Simulation summary

## CaMoO4 in I41/a, (001) surface, 13.8 Å film
PBE results
computed bandgap: 3.25 eV
measured: bulk CaMoO4 (I41/a): band gap 3.87 eV (powder, optical band gap)

## Ga2AsCl in Pmn21, (010) surface, 8.4 Å film
PBE+D4 results
remark: doubtful: the cell's symmetry or starting geometry may have kept it from a lower structure
computed bandgap: 0.00 eV

## InAlO3 in R3c
HSE06@PBE results
computed bandgap: 4.03 eV

## beta-gallium sesquioxide, (100) surface, 18.2 Å film
HSE06@PBE results
computed bandgap: 3.66 eV
measured: bulk Ga2O3 (β, C2/m): optical gap 4.7 eV (single crystal, (100) face, UV transmission)